Q: What does r²SCAN give for Ti2Co (I4/mmm) (-1.2% [110] uniaxial strain)?
A: The calculated band gap is 0.00 eV.
Measurements on unstrained Ti2Co (Fd-3m) find a band gap of 0 eV (a metal, no gap).

Task: estimate the HSE06 result for Hf2Mo3 (R-3m).
Answer: calculated band gap 0.00 eV